hexagonal ordered YIn<sub>0.5</sub>Ga<sub>0.5</sub>O<sub>3</sub> (P-6m2)
functional: DFT (PBE)
mean atomic volume: 13.7 Å3/atom

wurtzite gallium(III) nitride (P6<sub>3</sub>mc), (11-20) biaxial strain, ε = +3.6%
functional: GFN1-xTB (tight binding)
mean atomic volume: 13.6 Å3/atom
expt.: unstrained GaN (P63mc): volume 11.52 Å³/atom (diffraction)

monoclinic HfWO<sub>5</sub> (Pm), at a pressure of 5 GPa
functional: DFT (PBEsol)
mean atomic volume: 12.4 Å3/atom

orthorhombic Zn<sub>3</sub>Se<sub>2</sub>S (Imm2)
functional: DFT (PBE)
mean atomic volume: 22.4 Å3/atom